First-principles data

DFT (PBEsol) run on monoclinic ordered HfTe0.25Se0.75 [#9], 38% unlike-species pairs, Cc ordering finished: cell volume per atom = 19.8 Å³/atom
r2SCAN meta-GGA run on cubic Ag7Ir [#225] finished: DOS within ~0.2 eV of EF = 0.363 states/eV per atom, arithmetic mean of the Voigt and Reuss shear moduli = 35.28 GPa, polycrystalline Young's modulus (Hill) = 96.87 GPa, C11 = 151.6 GPa, C12 = 114.8 GPa, C44 = 54.43 GPa
DFT (PBEsol) run on Ru2AgSn4 [R-3m] finished: DOS within ~0.2 eV of EF = 0.584 states/eV per atom
r2SCAN meta-GGA run on orthorhombic NbTa2ZrHfC5 [#44], biaxial ε∥ = +1.5%, (001) plane finished: calculated energy band gap = 0.00 eV
DFT (PBEsol) run on Y5ScGa2O2 [Amm2] finished: cell volume per atom = 19.7 Å³/atom
MACE-MPA-0+D3(BJ) (machine-learned potential) run on Ta4Ir5Bi5 [I-4] finished: incompressibility = 113 GPa
PET-MAD-S 1.6 (machine-learned potential) run on KBaHgBi [F-43m] finished: incompressibility = 22 GPa
rMS-RPBEl run on orthorhombic Al2NiV2B2 [#65], biaxial ε∥ = -3%, (001) plane finished: DOS within ~0.2 eV of EF = 0.581 states/eV per atom
r2SCAN meta-GGA run on monoclinic ZrSc4S [#15], at p = 2 GPa finished: cell volume per atom = 22.5 Å³/atom
MACE-MPA-0 (machine-learned potential) run on rhombohedral AuBa2O2I [#166] (remark: without LO-TO splitting) finished: highest phonon wavenumber at q = 0 (without LO–TO splitting) = 536 cm⁻¹
r²SCAN+SOC run on monoclinic SnGa2Y3Ge [#8] finished: DOS within ~0.2 eV of EF = 0.541 states/eV per atom
HSE06 hybrid DFT run on monoclinic potassium tetratitanate (K2Ti4O9) [#12] finished: shortest Ti–neighbor distance in the first coordination shell = 1.699 Å, maximum first-shell bond length around titanium = 2.215 Å
HSE06 hybrid DFT run on cubic NiCoHfSc [#216], strained +2.25% in shear between [001] and [110] finished: calculated energy band gap = 0.00 eV
PET-OMAD-S (machine-learned potential) run on orthorhombic Hg4CdSeTe4 [#44] finished: arithmetic mean of the Voigt and Reuss shear moduli = 12.03 GPa, polycrystalline Young's modulus (Hill) = 32.93 GPa, νH = 0.369, longitudinal sound speed in the polycrystalline material = 2.779 km/s, transverse acoustic velocity vT in polycrystalline form = 1.268 km/s, Debye characteristic temperature from elastic data = 132.1 K
r2SCAN meta-GGA run on tetragonal Zn4MgSSe4 [#119], constrained to the CdZn4SSe4 lattice finished: orientationally averaged effective hole mass (harmonic average) = 0.362 m0
MACE-MPA-0 (machine-learned potential) run on tetragonal cobalt distannide (CoSn2) [#140], uniaxial ε_[001] = -2.25%, ε⊥ = 0 finished: E(ε) − E(0) = 5.419 meV/atom, uniaxial stress (tension positive) = -4.288 GPa
r2SCAN meta-GGA run on triclinic UBa2Na2O2S4 [#2], biaxial ε∥ = +1.5%, (001) plane finished: lowest zone-centre optic mode frequency (negative when imaginary) = 75.13 cm⁻¹, average high-frequency dielectric constant = 4.645, static refractive index n(0) averaged over directions = 2.155
DFT-LDA run on double perovskite YNaCs2Br6, biaxial ε∥ = +1.6%, (001) plane finished: cell volume per atom = 33.8 Å³/atom [lab value: unstrained YNaCs2Br6 (Fm-3m): volume 36.12 Å³/atom (diffraction)]
rev-vdW-DF2 run on TiSe5 [Cmcm], +2.4% biaxial strain in the (010) plane, other dimensions held finished: reflectance R at λ = 589 nm = 42.97 %, n(589 nm) = 2.526, extinction coefficient at 589 nm = 2.299, n(193 nm) = 1.190, extinction coefficient at 193 nm = 1.264
r2SCAN meta-GGA run on orthorhombic B5N4As [#44] finished: cell volume per atom = 7.3 Å³/atom
GAM run on monoclinic CuAg2FrTe2 [#12] (remark: doubtful: it relaxed to a cell whose proportions differ from the given one's by over 8%) finished: lowest zone-centre optic mode frequency (negative when imaginary) = 33.64 cm⁻¹
BEEF-vdW run on stannite SnCdCu2Te4, biaxial ε∥ = +1.2%, (110) plane finished: E(ε) − E(0) = 1.901 meV/atom, ⟨σ∥⟩ (tension positive) = 0.821 GPa
N12-SX run on monoclinic Zn3Cd3S4Se2 [#12] finished: calculated energy band gap = 0.78 eV
r²SCAN+D3(BJ) run on trigonal Mo3NbSe7Te [#156] finished: cell volume per atom = 21.4 Å³/atom